Computed values

r²SCAN predicts that FePd<sub>5</sub>As [P4/mmm, tetragonal] has a formation energy of -0.30 eV per atom. HSE predicts that ordered Mg<sub>0.5</sub>Cd<sub>2.5</sub>PCl<sub>3</sub> [P-3m1, trigonal] has a computed band gap of 3.24 eV. HSE predicts that Ba<sub>3</sub>ZrNb<sub>2</sub>O<sub>9</sub> [P-3m1, trigonal] has a computed band gap of 0.00 eV. r²SCAN predicts that a (20-1)-oriented surface of Cs(NO<sub>3</sub>)<sub>2</sub> [C2/c, monoclinic] has a surface energy of 0.09 J/m². r²SCAN predicts that a (11-20)-oriented surface of α-Hf has a surface energy of 1.99 J/m². DFT-LDA predicts that a (100)-oriented surface of Cu<sub>5</sub>Au<sub>6</sub> [Immm, orthorhombic] has a surface energy of 1.55 J/m². r²SCAN predicts that Sc<sub>3</sub>InS [Pnma, orthorhombic] has a bulk modulus of 79 GPa. r2SCAN+rVV10 predicts that NbAs [I4<sub>1</sub>md, tetragonal] has a magnetic moment of 0.00 μB per atom. r2SCANh predicts that SiTe8Se7O32 [P1] has a magnetic moment of 0.00 μB per atom. r2SCAN+rVV10 predicts that a (100)-oriented surface of Sb<sub>2</sub>Te<sub>3</sub> [Pnma, orthorhombic] has a semilocal electron affinity of 4.15 eV and a semilocal ionisation energy of 4.56 eV. In the lab, SnWO4 (phase not stated) shows a formation enthalpy of -1163 kJ/mol (298 K). r²SCAN gives SnWO<sub>4</sub> [Pnna, orthorhombic] a formation energy of -2.02 eV per atom. GGA-PBEsol gives YSc<sub>2</sub>Sb [Cmcm, orthorhombic] a shear modulus of 41 GPa and a Young's modulus of 103 GPa. r²SCAN gives a (131)-oriented surface of Ta<sub>7</sub>Nb<sub>5</sub> [Cmmm, orthorhombic] an adsorption energy of whole H2O in r2SCAN of -0.99 eV. r²SCAN gives CuAl<sub>2</sub>AsSe<sub>2</sub> [I-4m2, tetragonal] a magnetic moment of 0.00 μB per atom. r2SCAN+rVV10 gives trigonal HfMo<sub>2</sub>O<sub>8</sub> [P-31c, trigonal] a volume of 15.2 Å³ per atom. r2SCAN+rVV10 gives ZnIn2GeN4 [I-42m] a shear modulus of 71 GPa and a Young's modulus of 186 GPa. rev-vdW-DF2 gives Nb<sub>5</sub>Te<sub>2</sub> [I4/mmm, tetragonal] a volume of 21.0 Å³ per atom. r2SCAN+rVV10 gives FeGa<sub>3</sub> [P4<sub>2</sub>/mnm, tetragonal] a density of 7.16 g/cm³ and a cohesive energy of 3.61 eV/atom. r²SCAN gives ErMgAu [P-62m, hexagonal] a formation energy of -0.74 eV per atom. r²SCAN predicts that TiCu<sub>2</sub>P [I4<sub>1</sub>/amd, tetragonal] has a shear modulus of 74 GPa and a Young's modulus of 194 GPa. r²SCAN gives the point defect F<sub>i</sub> in Sc<sub>2</sub>CuGa<sub>8</sub> [P4/mmm, tetragonal] a binding energy of one added F atom of 2.42 eV, a volume that one added F atom takes up of 4.9 Å³ and a change of the cell's net moment with one F atom added of 0.00 μB. As measured, BaZrO3 (Pm-3m) has a volume of 14.73 Å³/atom (diffraction). r²SCAN gives cubic BaZrO<sub>3</sub> a volume of 14.9 Å³ per atom. r²SCAN predicts that La<sub>2</sub>Co<sub>2</sub>Ga [Immm, orthorhombic] has a formation energy of -0.20 eV per atom. HSE gives ordered Ba<sub>0.5</sub>Sr<sub>0.5</sub>Nb<sub>2</sub>N<sub>4</sub> [P-31m, trigonal] a computed band gap of 3.25 eV. a search for surface states (r2SCAN) predicts that Tl2Cu2Hf3Se8 [C2/m] (remark: a narrow gap among heavy atoms, without spin-orbit coupling) has a computed semilocal surface band gap of 0.81 eV. HSE predicts that Tm2O2S [P-3m1] (remark: 4f levels left out) has a computed least direct gap of 4.25 eV and a computed band gap with spin-orbit coupling of 4.08 eV. r2SCAN+U predicts that the (0001) surface of MnSb2O6 [P-31m] has an adsorption energy of H on an anion of 0.58 eV. TASK gives Ag2GaAlTe4 [I-4] a computed band gap of 1.76 eV. r2SCAN+U predicts that Ca<sub>8</sub>La<sub>8</sub>Mn<sub>7</sub>Fe<sub>8</sub>GeO<sub>48</sub> [P1, triclinic] has a formation energy of -2.72 eV per atom. r2SCANh predicts that HfSn<sub>7</sub>O<sub>8</sub>(SO<sub>4</sub>)<sub>8</sub> [P-1, triclinic] has a volume of 13.2 Å³ per atom. r2SCAN+rVV10 gives DyBiSe<sub>3</sub> [Pnma, orthorhombic] a density of 7.74 g/cm³ and an energy above competing phases of 15 meV/atom. r2SCAN+rVV10 predicts that the (10-13) surface of TlSc4Se3 [P63/mmc] has a surface energy of 1.09 J/m².